First-principles data

Formula  Space group  System  Method  Remark  Maximum spin magnetic moment on a single atom [Bohr magnetons]  measured
inverse spinel NiGa2O4  Imma  -  N12  not the ground state  1.502  -
MgCr2Te4  I41/amd  -  optB86b-vdW+U  -  3.440  -
RbMnSe2  I-4m2  -  HISS  -  4.317  -
Fe6Co3Pt4Ni3  Cmmm  point defect Ga_Co (next to 8 Fe and 4 Pt), substituted fraction x = 1/6  DFT-HSE06  -  3.464  -
Mn3Si2Te6  P-31c  -  DFT-r2SCAN  not the ground state  4.625  ordered moment = 4.55 μB (for Mn, neutron diffraction)
Rb2FeI4  P21  -  DFT-PBEsol  -  3.290  -
LaMnSbO6  P312  (11-20) face, t_film = 10.2 Å  DFT-HSE06  -  2.748  -
hexagonal-diamond Ge  -  point defect Ni_Ge, substituted fraction x = 1/48  vdW-DF-cx  -  0.000  -
ErSCl  Pmmn  -  r2SCAN+D3(BJ)  -  2.878  -
BaTa2As2O11  R-3m  Ge substituting for As, 12.5% Ge  DFT-PBEsol  doubtful: the cell's symmetry or starting geometry may have kept it from a lower structure  0.385  -
RuTlF6  R-3m  (11-20) surface, 3.9 Å film  DFT-PBEsol  -  1.714  -
YMn3Al4O12  Im-3  -  LDA+U  not the ground state  3.885  -
TaWV2S8  Pmm2  -  DFT-HSE06  -  1.505  -
K2OsBr6  C2/m  (001) surface, 11.9 Å film  DFT-HSE06  -  1.465  -
Ba2LaRuO6  R-3  -  optB88-vdW  not the ground state  1.888  Ba2LaRuO6 (P-1): ordered moment = 1.96 μB (powder, for Ru, neutron diffraction)
A-type Y2O3  -  point defect N_O (6-fold site), substituted fraction x = 1/18  DFT-HSE06  doubtful: differences from other cells or methods may come from unequal k-meshes, smearings or other settings  0.823  -